Computed values

LaPt, (110) film, about 13 Å thick, with Sc for the outermost La | PBEsol+U | vacuum work function: 4.06 eV
Ti$_{3}$AlO [#63] | r²SCAN+D3(BJ) | N(E) within ~0.2 eV of E$_{F}$: 0.570 states/eV per atom
KBa4Bi3O [I4/mcm], neutral Ba vacancy (site 2 of 2), 36-atom cell | DFT-LDA (remark: doubtful: the moment doesn't fit the electron count, so bands are partly filled on this k-mesh) | total spin moment m$_{s}$ of the cell: 0.934 Bohr magnetons | largest on-site spin moment: 0.139 Bohr magnetons
Zr$_{4}$Ag$_{3}$(100) [#139], 8.4 Å film | r2SCAN meta-GGA | vacuum work function: 3.38 eV
AuPd$_{2}$InSn$_{2}$(10$\bar{1}$0) [#164], 7.9 Å film | HSE06 hybrid DFT (remark: doubtful) | vacuum work function: 4.38 eV
rhombohedral β-CuCNS, Mn on the Cu site, 1 in 8 | HSE06 hybrid DFT | theoretical largest gap near E$_{F}$: 2.239 eV | theoretical energy separation between the highest filled and lowest empty states: 0.539 eV | total spin moment m$_{s}$ of the cell: 4 Bohr magnetons | largest on-site spin moment: 3.849 Bohr magnetons [measured: undoped CuCNS (beta, hexagonal (rhombohedral), R3m): band gap = 3.6 eV (powder, UV-visible absorption)]
Nb$_{2}$CuCS$_{2}$(11$\bar{2}$0) [#156], 8.3 Å film | DFT-LDA (remark: doubtful: it includes the strain energy of another functional's geometry) | specific surface energy: 1.87 J/m²
Ba$_{2}$Pd$_{6}$BSb [#12], neutral B interstitial, 30-atom cell | r2SCAN meta-GGA | maximum host-atom displacement: 0.408 Å
Mg$_{2}$PdGa$_{3}$(10$\bar{1}$0) [#194], 9.0 Å film | GAM (remark: doubtful: it includes the strain energy of another functional's geometry) | specific surface energy: 0.66 J/m²
Fr$_{2}$MgH$_{4}$ [#139] | PBE0 | theoretical largest gap near E$_{F}$: 4.422 eV | theoretical energy separation between the highest filled and lowest empty states: 4.422 eV
EuZn2Sn2 [P4/nmm], (100) surface, 9.1 Å film | MACE-MPA-0 (machine-learned potential) | specific surface energy: 0.60 J/m²
Ba$_{4}$PtP(001) [#15], 12.7 Å film | r2SCAN meta-GGA | average nearest-neighbor distance ⟨d$_{NN}$⟩: 3.109 Å | slab thickness d between the centres of the outermost atoms: 9.901 Å | separation of the closest pair of atoms: 3.048 Å
SrPd$_{2}$As$_{4}$ [#139] | HSE06 hybrid DFT | θ$_{D}$^el: 213.0 K
Ag2Cu2In [R-3m], (10-11) surface, 10.0 Å film | SG4 | vacuum work function: 3.94 eV
Sr$_{2}$Cu$_{3}$O$_{5}$ [#65], Br on the O site (site 1 of 3), 20% Br | DFT-LDA | N(E) within ~0.4 eV of E$_{F}$: 0.172 states/eV per atom
NaTl$_{2}$CrCl$_{6}$(11$\bar{2}$0) [#164], 10.3 Å film | GGA-PBEsol | electron affinity χ: 4.40 eV